Q: What does r2SCAN+rVV10 give for La2Ag8Sn2O11 in P1?
A: The formation energy is -1.39 eV per atom.

Task: estimate the PBEsol, Reuss's bound at 300 K result for CrB$_{2}$ in #166.
Answer: Reuss bulk modulus at 300 K by PBEsol 287.3 GPa
Measurements on CrB2 (P6/mmm) find a bulk modulus of 228 GPa.

Task: estimate the r2SCAN+rVV10 result for YCu5O4 in P2/c.
Answer: volume 13.1 Å³ per atom

Task: estimate the DFT-r2SCAN result for CaAgSe$_{2}$ in #8.
Answer: net magnetic moment 0.00 μB per atom